First-principles data

| Formula | Space group | System | Theory | Volume per atom [Å^3/atom] | observed |
|---|---|---|---|---|---|
| beta-cristobalite SiO2 | I-42d, No. 122 | - | PET-OMat-S+D3(BJ) (machine-learned potential) | 15 | SiO2 (P3221): volume = 13.03 Å³/atom (diffraction) |
| InAl2P3 | I-4m2, No. 119 | - | PBEsol | 22 | - |
| Ta5Cr | C2/m, No. 12 | uniaxial [001] strain of +1% | PBEsol | 17 | - |
| TiSi3C4 | P3m1, No. 156 | uniaxial [0001] strain of +1.6% | r2SCAN | 11 | - |
| Rb2CaCl2I2 | I4/mmm, No. 139 | at 1.5 GPa | LAK | 36 | - |
| K2PbSe2O8 | R-3m, No. 166 | (11-20) in-plane biaxial strain of -2.4% | PET-OMat-S+D3(BJ) (machine-learned potential) | 15 | - |
| LaLuSbBi | Cm, No. 8 | - | r2SCAN | 32 | - |
| wurtzite CdS | P63mc | +3% uniaxial strain along [0001] | PET-OMAD-S (machine-learned potential) | 25 | unstrained CdS (P63mc): volume = 25.12 Å³/atom (diffraction) |
| Zn2SeS | P-4m2, No. 115 | (4+4) SL | r2SCAN+D3(BJ) | 21 | - |
| AgLiIn2Se4 | I-4, No. 82 | - | HSE06 | 27 | - |
| AlTe | C2/m, No. 12 | - | r2SCAN+D3(BJ) | 31 | - |
| GaSnSb | P-3m1, No. 164 | - | MACE-MPA-0 (machine-learned potential) | 32 | - |
| Cu2CdHfSe2Te2 | Fmm2 | - | r2SCAN | 27 | - |
| ScTiZr6Cu4 | I4mm, No. 107 | (001) in-plane biaxial strain of -1.2% | SevenNet-l3i5 (machine-learned potential) | 19 | - |
| C54 TiSi2 | - | - | MACE-MPA-0 (machine-learned potential) | 14 | volume = 14.14 Å³/atom (diffraction) |
| TiNiCo4 | F-43m | - | PBEsol | 11 | - |